First-principles data

Hf2RhZn, (110) film, t ≈ 9 Å, outermost Rh atoms replaced with Au / optB88-vdW / density of states within about 0.2 eV of the Fermi level 0.980 states/eV per atom
CoPtO3 (Cmmm) / r2SCAN / calculated band gap 0.0 eV
NbTeSeI2 (C2/m), sheet, 1-layer-thick film / HSE06+D3 / cleavage energy 0.2 J/m2
V6CrOs5 (Immm) / PBEsol / volume 13 Å³/atom
RuNiAl12 (Amm2), neutral interstitial Ru, 28-atom simulation cell / HSEsol / density of states within about 0.4 eV of the Fermi level 0.313 states/eV per atom
cubic potassium metatantalate, Li at the Ta position, sublattice concentration 1/8 / LAK (remark: doubtful: it includes the strain energy of another functional's geometry) / substitution energy 13.6 eV
LaYMg5Cd (P4/mmm) / SevenNet-0 (machine-learned potential) / volume 25 Å³/atom
NaTl2MnCl6 (I4/m) / DD-r2SCANH (remark: doubtful) / calculated widest gap near the Fermi level 2.419 eV
Cs2InBiI6 (R-3), Sn at the Bi position, sublattice concentration 1/4 / mBEEF / calculated widest gap near the Fermi level 0.511 eV / calculated gap between filled and empty levels 0.000 eV
AgCu8Se6 (R-3), neutral Cu interstitial, 30-atom cell, from the pure elements / rev-vdW-DF2 (remark: doubtful: it includes the strain energy of another functional's geometry) / formation energy 0.1 eV
ScZr4In (Cmmm) / PET-OMat-S (machine-learned potential) / shear modulus (Hill average) 27.12 GPa / Young's modulus (Hill average) 72.27 GPa / Poisson's ratio (Hill average) 0.333 / longitudinal speed of sound in a polycrystal 4.132 km/s / transverse speed of sound in a polycrystal 2.070 km/s / elastic Debye temperature 243.3 K
Y6GeTe3Se2 (C2/m), (010) face, d_slab = 18.6 Å / WC / density of states within about 0.2 eV of the Fermi level 0.503 states/eV per atom
ZrS2 (C2/m), neutral Zr vacancy (site 1 of 2), 36-atom cell, S-rich / r2SCAN / formation energy 3.2 eV
Co4PtNi8 (C2/m), (100) surface, 7.8 Å film / HSE06 / density of states within about 0.2 eV of the Fermi level 0.201 states/eV per atom / spin polarisation near the Fermi level 10.98 % / largest spin moment on one atom 2.282 μB
Hf2TiN (Immm), (010) face, d_slab = 4.1 Å / MS0 / calculated band gap 0.0 eV
Ag2CrGaF8 (Cmmm) / PBEsol+DMFT / largest lasting moment of a d shell in the paramagnet 2.942 μB / largest instantaneous moment of a d shell 3.021 μB
Mn3Cu3Se8 (R-3m), neutral Mn antisite on the Cu site (4-fold site), 28-atom simulation cell / BLYP / density of states within about 0.4 eV of the Fermi level 0.573 states/eV per atom / spin polarisation near the Fermi level 22.86 % / net spin moment of the cell 22.58 μB / largest spin moment on one atom 4.031 μB
BaPtGa (P2_13), neutral vacant Ga site, 24-site supercell, all Δμ = 0 relative to the elemental phases / HSE06 (remark: doubtful: it includes the strain energy of another functional's geometry) / formation energy 1.9 eV
InGa2Bi3 (P2/m) / r2SCAN-L / density of states within about 0.4 eV of the Fermi level 0.499 states/eV per atom
Ba2Sc2O2Te3 (C2/m) / PBEsol / calculated band gap 0.8 eV
Pd15PtGe8Si8 (I4mm) / HSE06 / density of states within about 0.4 eV of the Fermi level 0.217 states/eV per atom
Li3SbNi2O6 (C2/m), (010) face, d_slab = 13.4 Å / HISS / electron affinity 1.9 eV
Tl2MnSiSe4 (I-42m) / HISS (remark: not the ground state) / largest spin moment on one atom 4.613 μB
Ti3W4 (R-3m), (0001) face, d_slab = 12.7 Å / EAM (force field) / surface energy 3.5 J/m2
Pd4AuSnAs2 (Immm) / r2SCAN (remark: doubtful: it relaxed to a cell whose proportions differ from the given one's by over 8%) / volume 17 Å³/atom
Mn4LiCo7Si4 (Fd-3m), far pair / r2SCAN / shortest distance between the two Li atoms 4.853 Å
BaAgZn2 (R3m), (11-20) face, d_slab = 11.2 Å / PBEsol / surface energy 0.8 J/m2
Ta3WC3 (R3m) / r2SCAN+SOC / density of states within about 0.2 eV of the Fermi level 0.427 states/eV per atom
Ca2Pt4GaSi3 (P-4m2) / r2SCAN / density of states within about 0.4 eV of the Fermi level 0.466 states/eV per atom
K2NaRhF6 (Fm-3m) / r2SCAN / lattice constant a 8.332 Å [observed: a = 8.362 Å (diffraction)]
Sr2NiCu3Si2 (P3m1), neutral Si antisite on the Cu site (site 2 of 3), 32-atom simulation cell / HSE12 / density of states within about 0.4 eV of the Fermi level 0.249 states/eV per atom
InB4P5 (Cm), neutral vacant P site (next to 3 B), 30-atom simulation cell / GFN1-xTB (tight binding) / density of states within about 0.4 eV of the Fermi level 0.114 states/eV per atom